Computed values

tetragonal NiAlS2 in I-42d by r2SCAN -> heat of formation -0.87 eV per atom
baddeleyite-type TaNO by optB86b-vdW -> calculated widest DOS gap near the Fermi level EF 1.963 eV, calculated HOMO-LUMO gap 1.963 eV [expt.: band gap = 2.4 eV (powder, diffuse reflectance)]
triclinic Ba2LaRuO6 in P-1, substitutional Lu on the Ba site (Lu_{Ba}), substituted fraction x = 1/6 by HSE06 (remark: not the ground state; doubtful) -> calculated widest DOS gap near the Fermi level EF 0.832 eV
monoclinic MgZn2 (001) surface in C2/c, thickness t = 4.8 Å by LDA -> near-Fermi-level density of states (DOS, window half-width ≈ 0.2 eV) 0.443 states/eV per atom
hexagonal Mg3Ru2Ga3 in P-62m, substitutional Pt on the Ru site (Pt_{Ru}), substituted fraction x = 1/6 by HISS -> near-Fermi-level density of states (DOS, window half-width ≈ 0.4 eV) 0.333 states/eV per atom
tetragonal CaScAu4 (101) surface in P4/mmm, thickness t = 13.3 Å by TM -> work function 4.25 eV
trigonal Mg2VI6 in P-31m by LDA -> calculated widest DOS gap near the Fermi level EF 1.080 eV, calculated HOMO-LUMO gap 1.080 eV
tetragonal CsCo2S2 (100) surface in I4/mmm, thickness t = 3.7 Å by r2SCAN (remark: doubtful) -> work function 3.83 eV